{"compound": "ZrP", "space_group": "P63/mmc", "system": "using the NpP cell parameters", "method": "r²SCAN", "remark": "doubtful: it relaxed to a cell whose proportions differ from the given one's by over 8%", "theoretical band gap [eV]": 0.0}
{"compound": "Fe2Sn", "space_group": "P-3m1", "system": "spins ferromagnetic", "method": "HSE06", "theoretical band gap [eV]": 0.0}
{"compound": "C6H2Br2N2O", "space_group": "P212121", "system": "P = 2 GPa", "method": "DD-r²SCANH", "theoretical band gap [eV]": 3.7}
{"compound": "Pb2CdSnS4", "space_group": "P4mm", "method": "PBE0", "theoretical band gap [eV]": 1.1}
{"compound": "Cd2TiO4", "space_group": "P4322", "system": "using the Zn2TiO4 cell parameters", "method": "GGA-PBEsol", "theoretical band gap [eV]": 2.0}
{"compound": "KRhF6", "space_group": "R-3", "system": "(10-10)-plane biaxial strain: +1%", "method": "r²SCAN", "remark": "doubtful: the cells may differ in a second way, such as a distortion that only some of them made, so their differences needn't come from the stated change", "theoretical band gap [eV]": 0.2}
{"compound": "C4Cl3CoO4Ge", "space_group": "R3", "system": "P = 1 GPa", "method": "DD-RSH-CAM", "theoretical band gap [eV]": 6.9}
{"compound": "NbO", "space_group": "Pm-3m", "system": "+1.5% uniaxial strain along [111]", "method": "HSE06", "theoretical band gap [eV]": 0.0, "measured": "unstrained NbO (Pm-3m): band gap 0 eV (a metal, no gap)"}
{"compound": "Hf2Zn3Si", "space_group": "Fmmm", "method": "HISS", "theoretical band gap [eV]": 0.0}
{"compound": "C10H8ClNO2S", "space_group": "P-1", "method": "HISS", "theoretical band gap [eV]": 5.3}
{"compound": "CsAlF4", "space_group": "P4/mmm", "method": "HSE06@PBE", "theoretical band gap [eV]": 9.4}
{"compound": "C4S6", "space_group": "P21/c", "system": "P = 6 GPa", "method": "r²SCAN+D4", "theoretical band gap [eV]": 1.1}
{"compound": "Ti3Se4", "space_group": "C2/m", "method": "HSE06", "remark": "doubtful", "theoretical band gap [eV]": 0.0, "measured": "band gap 0 eV (metallic, no gap)"}
{"compound": "MnW3Co8", "space_group": "P-4m2", "method": "HSE12", "theoretical band gap [eV]": 0.0}
{"compound": "La2NiZnO6", "space_group": "R-3", "method": "HSE06", "theoretical band gap [eV]": 2.0}
{"compound": "HfTiGe2O8", "space_group": "I-4", "system": "(001)-plane biaxial strain: +1.6%", "method": "HSE06", "theoretical band gap [eV]": 4.1}
{"compound": "Ca6HfS8", "space_group": "Fm-3m", "system": "uniaxial strain ε = +1.5% along [111]", "method": "SOGGA11-X", "theoretical band gap [eV]": 5.1}
{"compound": "PbSnMg2Se4", "space_group": "R3m", "method": "SG4", "theoretical band gap [eV]": 0.2}
{"compound": "Hg2Sn4Se5Te", "space_group": "P3m1", "method": "OFR2", "theoretical band gap [eV]": 0.0}
{"compound": "RbKLi2Cd2Te4", "space_group": "C222", "method": "HSE06", "theoretical band gap [eV]": 2.2}
{"compound": "monoclinic ZnWO4", "system": "(010)-plane biaxial strain: +2%", "method": "HSE06", "theoretical band gap [eV]": 4.5}
{"compound": "ZrSi3C2Ge2", "space_group": "P-4m2", "method": "HSE06", "theoretical band gap [eV]": 0.0}
{"compound": "Ta4ZrTe10", "space_group": "R3m", "method": "N12", "theoretical band gap [eV]": 0.0}
{"compound": "Ba5Bi2OSe", "space_group": "P4/mmm", "method": "HSE03", "theoretical band gap [eV]": 0.9}